Calculated properties

- Mn3Ba2As3F (space group P4/nmm): r2SCAN+rVV10 net magnetization 0.00 Bohr magnetons per atom
- half-Heusler ZnLiN: HSE06 computed minimum direct band gap 1.95 eV [experiment: band gap 1.91 eV (at an unstated temperature)]
- SnHf14 (space group R-3): a learned potential, Reuss's bound at 300 K, on a structure that the potential relaxed and DFT didn't Reuss-averaged bulk modulus BR at 300 K (ML potential) 105.9 GPa
- Co2Si3 (space group P-4c2): r²SCAN net magnetization 0.20 Bohr magnetons per atom